First-principles data

We ran r2SCAN+rVV10 on BaCaCl4 (P2_1/m, No. 11) and found that its energy of formation is -2.9 eV per atom. When SrN (P-62m) is calculated with DFT (r2SCAN), the energy of formation is -0.5 eV per atom. We ran DFT (PBE) on TmPtSi (Pnma) and found that its energy of formation is -1.2 eV per atom. We ran DFT (r2SCAN) on YScAl3 (Pmmn) and found that its energy of formation is -0.3 eV per atom. We ran DFT (r2SCAN) on K2Ba4W2O11 (P1, No. 1) and found that its energy of formation is -2.7 eV per atom. When Mg9Ni4Al2O16 (P4/mmm, No. 123) is calculated with r2SCAN+U, the energy of formation is -2.6 eV per atom. We ran DFT (PBE) on Tm3Pd4Zn4 (Immm, No. 71) and found that its energy of formation is -0.7 eV per atom. We ran DFT (r2SCAN) on CsSrF3 (Pnma) and found that its energy of formation is -3.7 eV per atom. When BaSrPt2O6 (P3m1, No. 156) is calculated with DFT (r2SCAN), the energy of formation is -1.7 eV per atom. When ZnGa2SiSb4 (P-42m, No. 111) is calculated with HSE06+D3, the energy of formation is -0.1 eV per atom. When Mg2ZrI6 (P3m1) is calculated with r2SCAN+rVV10, the energy of formation is -1.1 eV per atom. When BaThO3 (I4/mcm, No. 140) is calculated with hybrid DFT (HSE06), the energy of formation is -3.4 eV per atom. We ran DFT (r2SCAN) on Tm2ZnIn (Fm-3m, No. 225) and found that its energy of formation is -0.5 eV per atom. When Ni9Bi (C2/m, No. 12) is calculated with DFT (r2SCAN), the energy of formation is 0.0 eV per atom. As measured, CsSH (Pm-3m) has a formation enthalpy of -263 kJ/mol (298 K). We ran DFT (r2SCAN) on CsSH (Pmc2_1, No. 26) and found that its energy of formation is -0.9 eV per atom. When H3P3O2Cl8 (P1, No. 1) is calculated with r2SCAN+D4, the energy of formation is -0.9 eV per atom. When Tl2SnTe2 (R-3m, No. 166) is calculated with r2SCAN+rVV10, the energy of formation is -0.3 eV per atom. We ran DFT (r2SCAN) on Rb4Ni2O7 (P-3m1, No. 164) and found that its energy of formation is -1.0 eV per atom. When CsTl4BrF4 (R-3m, No. 166) is calculated with r2SCAN+rVV10, the energy of formation is -1.9 eV per atom. When NiAlF6 (R-3, No. 148) is calculated with r2SCAN+U, the energy of formation is -2.8 eV per atom. We ran DFT (r2SCAN) on Zn2Ni3SbO8 (R-3m, No. 166) and found that its energy of formation is -1.4 eV per atom. When K2Na3Mn2I9 (R3, No. 146) is calculated with DFT (r2SCAN), the energy of formation is -1.2 eV per atom. When Mg4Ni6SiP (R-3m, No. 166) is calculated with DFT (r2SCAN), the energy of formation is -0.5 eV per atom. As measured, BaSO3 (P21/m) has a formation enthalpy of -282.6 kcal/mol, or -2.451 eV/atom (298 K). We ran PBE0 on BaSO3 (P2_1/m, No. 11) and found that its energy of formation is -2.3 eV per atom. We ran DFT (r2SCAN) on Cs2Te5 (Cmcm) and found that its energy of formation is -0.7 eV per atom. We ran DFT (PBE) on ErVB3 (P2_1/m, No. 11) and found that its energy of formation is -0.7 eV per atom. Experimentally, Li2SiO3 (Cmc21) has a formation enthalpy of -1648.1 kJ/mol (298 K). We ran DFT (PBE) on Li2SiO3 (Cmc2_1, No. 36) and found that its energy of formation is -2.5 eV per atom. We ran DFT (PBE) on KGdTe4 (P4/nbm, No. 125) and found that its energy of formation is -0.9 eV per atom. Measurements on KTaO3 (perovskite, Pm-3m) find a formation enthalpy of -1408 kJ/mol (powder, calorimetry). When KTaO3 (R-3, No. 148) is calculated with DFT (r2SCAN), the energy of formation is -2.9 eV per atom. When NiMnVO5 (C2/c) is calculated with DFT (r2SCAN), the energy of formation is -2.1 eV per atom. We ran DFT (r2SCAN) on CsAgF5 (P4/nmm) and found that its energy of formation is -1.7 eV per atom. We ran r2SCANh on Li5AgO4 (I-4, No. 82) and found that its energy of formation is -1.5 eV per atom.